Calculated properties

Task: estimate the DFT-PBEsol result for the (010) Mg1 Ru1 Y1 surface (Cmcm, #63) (13.6 Å film).
Answer: surface energy γ 1.51 J/m2

Task: estimate the DFT-PBEsol result for wurtzite BAs (P6_3mc, #186) (remark: doubtful).
Answer: static dielectric constant 9.8

Task: estimate the DFT (LDA) result for the (110) surface of TaMn2Al (Fm-3m) (8.4 Å film).
Answer: density of states N(E) averaged over approximately EF ± 0.2 eV 1.003 states/eV per atom, spin polarization near the Fermi level -41.26 % and maximum atom-resolved spin moment 2.206 μ_B

Task: estimate the DFT-PBEsol result for the (100) B11 TiCu surface (6.3 Å film).
Answer: density of states N(E) averaged over approximately EF ± 0.2 eV 1.097 states/eV per atom

Q: What does PET-OMat-S (machine-learned potential) give for the (100) CrB-type CaSi surface (6.7 Å film)?
A: The surface energy γ is 0.91 J/m2.

Task: estimate the DFT-PBEsol result for the (010) O3 Pb2 surface (Cmcm, #63) (16.6 Å film).
Answer: surface energy γ 0.33 J/m2

Q: What does rev-vdW-DF2 give for the (11-20) ordered Cd0.5Zn0.5Se surface (P3m1, #156) (4.1 Å film)?
A: The calculated band-gap energy is 2.26 eV.
Experiment gives bulk Cd0.5Zn0.5Se (alloy, F-43m) a band gap of 2.1 eV (experimental value quoted from Adachi's 2009 compilation).

Task: estimate the WC result for a neutral Ta-on-Nb antisite in Li2TaNbO6 (R3) (40-atom cell, from the pure elements) (remark: doubtful: it includes the strain energy of another functional's geometry).
Answer: ΔEf -0.81 eV

Q: What does DFT-PBE give for nitrogen on the oxygen site (site 2 of 2) in Al1 Ga1 O3 (R32, #155) (4.17% N)?
A: The lattice constant a is 4.945 Å, the lattice constant c is 13.37 Å, the ⟨dNN⟩ (dopant site, 4-fold coordination) is 1.999 Å and the volume change per atom is 0.589 %.

Q: What does PBE0@PBE give for the (110) zinc blende AlP surface (F-43m, #216) (11.7 Å film)?
A: The VBM depth below vacuum is 6.55 eV.

Task: estimate the DFT-PBEsol result for the (100) As2 Ga3 P1 surface (I-4m2, #119) (7.9 Å film).
Answer: VBM depth below vacuum 5.04 eV

Task: estimate the DFT-r2SCAN result for silicon on the nitrogen site (site 2 of 6) in ordered In0.5Al0.5N (Cm, #8) (1 in 18).
Answer: total magnetic moment per cell 1 μ_B and maximum atom-resolved spin moment 0.201 μ_B

Task: estimate the DFT-r2SCAN result for Be1 Cu1 Ir1 Li1 (F-43m, #216).
Answer: density of states N(E) averaged over approximately EF ± 0.4 eV 0.247 states/eV per atom

Q: What does DFT-PBEsol give for the (110) zinc blende BP surface (20.9 Å film) (remark: doubtful: it includes the strain energy of another functional's geometry)?
A: The surface energy γ is 2.19 J/m2.

Q: What does PBE+D3(BJ) give for a 2D sheet of ordered SnSe1.25S0.75 (Cm, #8) (2 layers)?
A: The average nearest-neighbor distance is 2.648 Å, the thickness d from the bottommost to the topmost atom is 9.204 Å and the mean interlayer spacing ⟨d⟩ is 5.967 Å.

Q: What does r²SCAN+D3(BJ)-ATM give for ordered Mg0.2Zn0.8S (Imm2, #44)?
A: The direction-averaged hole mass mh (harmonic mean) is 0.459 m_0.

Task: estimate the DFT-PBEsol result for Pd2Ni3 (Immm).
Answer: net magnetic moment μ 0.55 μB/atom

Q: What does PET-OMAD-S (machine-learned potential) give for As2 Hf1 Mo1 (Imm2, #44)?
A: The bulk modulus is 159 GPa.

Task: estimate the DFT-PBEsol result for Ba1 O6 Pb1 Sr1 Zr1 (P4_2/mmc, #131).
Answer: mass per unit volume 6.935 g/cc, average nearest-neighbor distance 2.254 Å, lattice constant a 5.931 Å, lattice constant c 8.432 Å and avg. distance from Pb to its 6 NNs 2.127 Å

Task: estimate the MACE-MPA-0 (machine-learned potential) result for MgCu2SiSe4 (Pmn21).
Answer: mean atomic volume 22.6 Å3/atom
As measured, MgCu2SiSe4 (Pmn21) has a volume of 21.98 Å³/atom (293 K, diffraction).

Q: What does HSE06@PBE give for neutral antisite aluminum on the indium sublattice (site 2 of 2) in Al1 Ga1 In2 N4 (Pm, #6) (32-atom cell)?
A: The calculated maximum gap around the Fermi energy is 1.878 eV and the calculated energy gap between occupied and unoccupied states is 1.878 eV.

Q: What does DFT-r2SCAN give for B20 PtAl (P213)?
A: The lattice constant a is 4.877 Å.
In experiments on PtAl (P213), a = 4.866 Å (FeSi type).

Task: estimate the optB88-vdW result for Al6AsP5 (Cm) (remark: doubtful: it includes the strain energy of another functional's geometry).
Answer: ΔHf -0.73 eV per atom

Q: What does DFT-PBEsol give for the (010) Ge2 Sb1 Sc1 Te5 surface (Cm, #8) (8.9 Å film)?
A: The CBM depth below vacuum is 4.41 eV.